Simulation summary

trigonal Zn7HgS6Se2 (P3m1) was studied in GGA-PBEsol, where its average electron effective mass equals 0.14 mₑ.

Within EAM (force field), orthorhombic AlAgTa (Imma) is found to have an average volume per atom of 17.4 A^3/atom.

tetragonal SrRbH2F (P4/mmm) was studied in PET-MAD-S 1.6 (machine-learned potential), where its compression modulus equals 26 GPa.

monoclinic Ge7C (Cm) was studied in GGA-PBEsol, where its frequency of the lowest Γ-point optical mode (negative values denote imaginary frequencies) equals 61.61 cm^-1.

Within HSE12s, cubic Cd3BeTe4 (P-43m) is found to have a computed energy band gap of 2.08 eV.

trigonal PbRhRuO6 (P312) (8 GPa) was studied in GGA-PBEsol, where its DOS near E_F (about ±0.2 eV) equals 0.522 states/eV per atom, its spin polarization near the Fermi level equals 39.33 % and its largest atomic spin magnetic moment equals 0.542 μB.

Within r²SCAN, hexagonal Zr2Ti (P6/mmm) is found to have an average volume per atom of 20.8 A^3/atom.

orthorhombic HfLaNO2 (I2_12_12_1) was studied in GGA-PBEsol, where its low-frequency dielectric constant equals 44.4. Experiment gives HfLaNO2 (Pnma) a static permittivity of 30.

Within r²SCAN, monoclinic Pb2AgYS4 (P2/m) is found to have an average volume per atom of 24.0 A^3/atom.

tetragonal SrLiP (P4/nmm) was studied in GGA-PBEsol, where its formation energy equals -1.00 eV/atom.

Within LDA, monoclinic GaSeCl (P2_1/m) is found to have a computed minimum direct band gap of 2.357 eV.

Within vdW-DF3-opt1, orthorhombic Au2TeSe (Cmc2_1) (remark: doubtful: it includes the strain energy of another functional's geometry) is found to have a formation energy of 0.10 eV/atom.

monoclinic SnPb2CaTe4 (P2/m) ([001] axis strained by +2.4%, remaining dimensions unchanged) was studied in DD-r2SCANH, where its computed energy band gap equals 0.94 eV.

kesterite ZnAg2SiS4 was studied in LDA, where its computed minimum direct band gap equals 1.560 eV. When ZnAg2SiS4 (monoclinic, Pc) is measured, the band gap is 3.28 eV (direct).

Within GGA-PBEsol, tetragonal AlCoGe (P4/nmm) (+2% (110) biaxial strain, out-of-plane dimension fixed) is found to have a DOS near E_F (about ±0.2 eV) of 0.449 states/eV per atom, a spin polarization near the Fermi level of 29.59 %, a largest atomic spin magnetic moment of 0.434 μB, a total energy per atom referenced to zero strain of 11.23 meV/atom and a mean in-plane stress (negative in compression) of 6.207 GPa.

Within GGA-PBEsol, LaTi2MgC (P4/mmm) is found to have a formation energy of 0.00 eV/atom.